Computed values

galena (lead(II) sulfide) (#225), Pb-site Sn (Sn$_{Pb}$), 1 of 16 replaced by DFT (PBE) => lattice constant a 6.006 Å, doped-site bond distance d$_{avg}$, averaged over the 6 nearest neighbours 2.966 Å, change in cell volume per atom -0.437 %
rhombohedral lithium hexafluorophosphate (#148), P-site Nb (Nb$_{P}$), 1 of 4 replaced by DFT (r2SCAN) => lattice constant a 4.895 Å, c 12.92 Å, doped-site bond distance d$_{avg}$, averaged over the 6 nearest neighbours 1.897 Å, change in cell volume per atom 7.432 %
tetragonal strontium magnesium fluoride (#123) by DFT (PBE) => lattice constant a 3.812 Å, c 5.586 Å, density ρ 3.844 g/cc, avg. NN distance r$_{NN}$ 2.305 Å, mean Mg–neighbor distance (8 nearest neighbors) 2.274 Å; vs measured: SrMgF4 (Cmcm): density = 3.9 g/cm³ (X-ray density, X-ray powder diffraction)
CuCdAsBr, sheet by DFT (PBEsol) => lattice constant a 3.905 Å, thickness excluding van der Waals radii 4.165 Å
rutile zinc difluoride, Zn-site Al (Al$_{Zn}$), 1 of 8 replaced by DFT (r2SCAN) => lattice constant a 4.719 Å, c 3.136 Å, doped-site bond distance d$_{avg}$, averaged over the 6 nearest neighbours 1.834 Å, change in cell volume per atom 0.489 %
orthorhombic SnCuAg$_{2}$ (#25) by DFT (PBE) => lattice constant a 4.718 Å, cell length b 5.987 Å, c 5.074 Å
MgCd2ZnS4 (P3m1) by DFT (PBEsol) => lattice constant a 4.005 Å, c 13.15 Å
ScSbSe$_{2}$S, two-dimensional structure by DFT (PBEsol) => lattice constant a 3.878 Å, avg. NN distance r$_{NN}$ 2.659 Å, thickness excluding van der Waals radii 6.363 Å, mean S–neighbor distance (3 nearest neighbors) 2.490 Å
tetragonal CrMoSr$_{2}$O$_{6}$ (#123) by DFT (LDA) (remark: not the ground state) => lattice constant a 3.868 Å, c 7.635 Å, density ρ 6.095 g/cc, avg. NN distance r$_{NN}$ 2.053 Å, mean Mo–neighbor distance (6 nearest neighbors) 1.933 Å
Ge7Si5 (P3m1), Sb substituting for Si (site 4 of 5), 1 in 15 by DFT (PBE) => lattice constant a 4.000 Å, c 19.75 Å, doped-site bond distance d$_{avg}$, averaged over the 4 nearest neighbours 2.652 Å, change in cell volume per atom 2.054 %
InGa4AlSb6 (P3m1), Cd substituting for Ga (site 4 of 4), 1 in 12 by DFT (PBE) => lattice constant a 4.461 Å, c 21.86 Å, doped-site bond distance d$_{avg}$, averaged over the 4 nearest neighbours 2.813 Å, change in cell volume per atom 0.714 %
hexagonal MoTiTe$_{4}$ (#187), Te-site As (As$_{Te}$) (next to 3 Ti), 1 of 16 replaced by rev-vdW-DF2 => lattice constant a 3.618 Å, c 13.63 Å, doped-site bond distance d$_{avg}$, averaged over the 3 nearest neighbours 2.528 Å, change in cell volume per atom -1.123 %
orthorhombic SnSr$_{2}$S$_{4}$ (#40) by DFT (PBEsol) => lattice constant a 9.946 Å, cell length b 10.25 Å, c 7.209 Å; vs measured: a = 9.977, b = 10.311, c = 7.243 Å (powder X-ray diffraction, on the paper's own axes)
SiGe (Cm), As substituting for Ge (site 3 of 5), 10% As by DFT (PBEsol) => lattice constant a 20.32 Å, cell length b 3.938 Å, c 5.550 Å, doped-site bond distance d$_{avg}$, averaged over the 4 nearest neighbours 2.443 Å, change in cell volume per atom -0.268 %
tetragonal MoRuK$_{2}$O$_{6}$ (#123) by DFT (PBE) => lattice constant a 3.928 Å, c 7.875 Å
trigonal ordered Sn$_{0.5}$Ge$_{0.5}$ (#156), Ge-site As (As$_{Ge}$) (site 2 of 3), 1 of 12 replaced by DFT (PBEsol) => lattice constant a 4.349 Å, c 10.63 Å, doped-site bond distance d$_{avg}$, averaged over the 4 nearest neighbours 2.648 Å, change in cell volume per atom 0.715 %
rhombohedral PtTe (#166) by rev-vdW-DF2 => lattice constant a 3.986 Å, c 20.21 Å; vs measured: a = 3.961, c = 19.815 Å (ZrCl-type rhombohedral, 200 K, hexagonal setting, single crystal x-ray diffraction)
cubic Ni$_{6}$FeMn (#225) by DFT (PBEsol) => lattice constant a 7.001 Å, density ρ 8.962 g/cc, avg. NN distance r$_{NN}$ 2.475 Å, mean Ni–neighbor distance (12 nearest neighbors) 2.475 Å
monoclinic Ta$_{2}$ScYO$_{8}$ (#3) by DFT (PBEsol) => lattice constant a 4.961 Å, cell length b 5.651 Å, c 5.178 Å, density ρ 7.149 g/cc, avg. NN distance r$_{NN}$ 1.965 Å, β angle of the conventional unit cell 93.41 °
VTaNbC3 (P3m1), Mo substituting for V, 1 in 4 by DFT (r2SCAN) => lattice constant a 3.118 Å, c 7.563 Å, doped-site bond distance d$_{avg}$, averaged over the 6 nearest neighbours 2.183 Å, change in cell volume per atom 1.217 %
HfTiSi4 (F222), Nb substituting for Ti, 1 in 6 by DFT (PBE) => lattice constant a 4.943 Å, cell length b 8.470 Å, c 8.757 Å, doped-site bond distance d$_{avg}$, averaged over the 10 nearest neighbours 2.769 Å, change in cell volume per atom 0.148 %
orthorhombic ordered Hg$_{0.25}$Mg$_{0.75}$S$_{0.5}$Se$_{0.5}$ (#38) by DFT (PBEsol) => lattice constant a 4.155 Å, cell length b 8.258 Å, c 11.63 Å, density ρ 4.124 g/cc, avg. NN distance r$_{NN}$ 2.496 Å, mean Mg–neighbor distance (4 nearest neighbors) 2.511 Å
Pd5InP (P4/mmm), As substituting for P, 16.7% As by DFT (r2SCAN) => lattice constant a 3.967 Å, c 6.973 Å, doped-site bond distance d$_{avg}$, averaged over the 8 nearest neighbours 2.483 Å, change in cell volume per atom 0.729 %
TiSn2Se6 (P-3m1), Sb substituting for Sn, 1 in 8 by PBE+D3(BJ) => lattice constant a 3.743 Å, c 17.89 Å, doped-site bond distance d$_{avg}$, averaged over the 6 nearest neighbours 2.740 Å, change in cell volume per atom 0.013 %